When PbTiO3 [Amm2] (+2% biaxial strain in the (001) plane, other dimensions held) is calculated with LDA, the theoretical bandgap energy is 2.36 eV.
When FeGa13 [C2/m] is calculated with PBEsol, the density is 6.725 g/cm³, the mean NN distance is 2.597 angstrom, the lattice parameter a is 9.916 angstrom, the b-axis lattice constant is 7.381 angstrom, the cell length c is 6.876 angstrom and the β (conventional cell) is 109.2 deg.
When Ti3Mo3C2P4 [P-3m1] is calculated with PBEsol, the V/N is 13.0 A^3/atom.
Measurements on Mg2Si (Fm-3m) find a highest zone-centre phonon of 266.9 cm⁻¹ (300 K, infrared-active TO mode). When Mg2Si (dimagnesium silicide) [Fm-3m] is calculated with r2SCAN (remark: without LO-TO splitting), the highest phonon wavenumber at q = 0 (without LO–TO splitting) is 286 cm-1.